solid hydrogen peroxide (HO) (P41212): calculated and measured properties

Lattice constant c. Calculations give 7.617 Å with HSE06+D3. Measurements give 8 Å (tetragonal, below -0.9 C), 7.855 Å (single crystal, 110 K, X-ray diffraction) and 8.04 Å (tetragonal).

Cohesive energy. Calculations give 3.11 eV/atom with r2SCAN meta-GGA. In the lab it is 2.9044 eV per atom (tetragonal, 0 K).

Density. Calculations give 1.86 g/cm³ with r2SCAN meta-GGA and 1.823 g/cm³ with HSE06+D3. Measurements give 1.6434 g/cm³ (solid, 268.7 K), 1.6436 g/cm³ (solid, 273 K) and 1.71 g/cm³ (solid, solid, given as specific gravity).

Volume. Calculations give 6.292 Å³/atom with DFT-LDA, 7.729 Å³/atom with HSE06+D3, 7.602 Å³/atom with rVV10, 7.78 Å³/atom with PET-OMat-S+D3(BJ) (machine-learned potential), 7.41 Å³/atom with r2SCAN+D3(BJ), 8.813 Å³/atom with MACE-MPA-0+D3(BJ) (machine-learned potential), 7.6 Å³/atom with r2SCAN meta-GGA and 7.079 Å³/atom with vdW-DF-cx. Experiment gives 8.24 Å³/atom (diffraction).